{"compound": "LaY2Pd9", "space_group": "P4/mmm", "system": "nickel atom occupying a palladium lattice site (site 2 of 4), sublattice concentration 1/18", "method": "GGA-PBEsol", "mean density of states in a window of roughly ±0.4 eV centred on E_F [states/eV per atom]": 0.616, "degree of spin polarisation around E_F [%]": -5.54}
{"compound": "Bi2Ge3O9", "space_group": "P63/m", "experiment": "a = 7.006, c = 9.786 Å (diffraction)", "method": "HSE", "lattice parameter a [Å]": 7.051, "c-axis lattice parameter [Å]": 10.02}
{"compound": "HfNb2TiO8", "space_group": "Pm", "system": "neutral Nb vacancy (site 2 of 2), 24-atom cell", "method": "r2SCAN+D3(BJ)", "mean density of states in a window of roughly ±0.4 eV centred on E_F [states/eV per atom]": 0.597}
{"compound": "ZrTiGe", "space_group": "P-62m", "system": "(10-10) face, thickness t = 6.1 Å", "method": "r²SCAN", "mean nearest-neighbor separation [Å]": 2.677, "film thickness t from the outermost nuclear positions [Å]": 4.673, "shortest interatomic distance [Å]": 2.575}
{"compound": "PdWP2", "space_group": "P63/mmc", "method": "GGA-PBEsol", "remark": "doubtful", "mean density of states in a window of roughly ±0.2 eV centred on E_F [states/eV per atom]": 0.269}
{"compound": "Pt3Ag7", "space_group": "Pmm2", "system": "(110) face, thickness t = 9.2 Å", "method": "vdW-DF-cx", "remark": "doubtful: it includes the strain energy of another functional's geometry", "specific surface energy [J/m²]": 1.49}
{"compound": "LaYS2", "space_group": "R-3m", "method": "HSE", "calculated bandgap [eV]": 0.00}
{"compound": "Ag2SnSSe2", "space_group": "Cmc21", "method": "r2SCAN+rVV10", "remark": "doubtful: the gap is so narrow that the bands may be inverted", "electron effective mass m* [m₀]": 0.06}
{"compound": "In4Ga3Sb7", "space_group": "Imm2", "system": "neutral gallium vacancy (site 3 of 3), 28-site supercell, all Δμ = 0 relative to the elemental phases", "method": "optPBE-vdW", "remark": "doubtful: it includes the strain energy of another functional's geometry", "formation enthalpy [eV]": 1.74}
{"compound": "alpha-yttrium dicarbide", "system": "sulfur atom occupying a carbon lattice site, doped with 3.12% sulfur", "method": "GGA-PBEsol", "mean density of states in a window of roughly ±0.4 eV centred on E_F [states/eV per atom]": 0.258}
{"compound": "Co2Pt4CuAl", "space_group": "Cm", "method": "r²SCAN", "ΔE_f [eV atom⁻¹]": -0.27}
{"compound": "MgLa2Zn3In4", "space_group": "P-4m2", "system": "neutral zinc on the indium site (site 1 of 3), 30-site supercell, all Δμ = 0 relative to the elemental phases", "method": "r2SCAN+D3(BJ)-ATM", "formation enthalpy [eV]": 0.32}
{"compound": "Hf5Te4", "space_group": "I4/m", "system": "Mo substituting for Hf (12-fold site), 6.67% Mo", "method": "r²SCAN", "mean density of states in a window of roughly ±0.4 eV centred on E_F [states/eV per atom]": 0.476}
{"compound": "Ga3AlNP3", "space_group": "Pmm2", "system": "In substituting for Ga (site 3 of 3), 1 in 12", "method": "DFT-LDA", "remark": "doubtful: it includes the strain energy of another functional's geometry", "substitutional energy [eV]": 0.77}
{"compound": "Al5P4Sb", "space_group": "I-4", "system": "(100) surface, 13.3 Å film", "method": "HSE", "specific surface energy [J/m²]": 1.43}
{"compound": "YTe2", "space_group": "P4/nmm", "system": "(100) surface, 19.7 Å film", "method": "optPBE-vdW", "remark": "doubtful", "mean density of states in a window of roughly ±0.2 eV centred on E_F [states/eV per atom]": 0.247}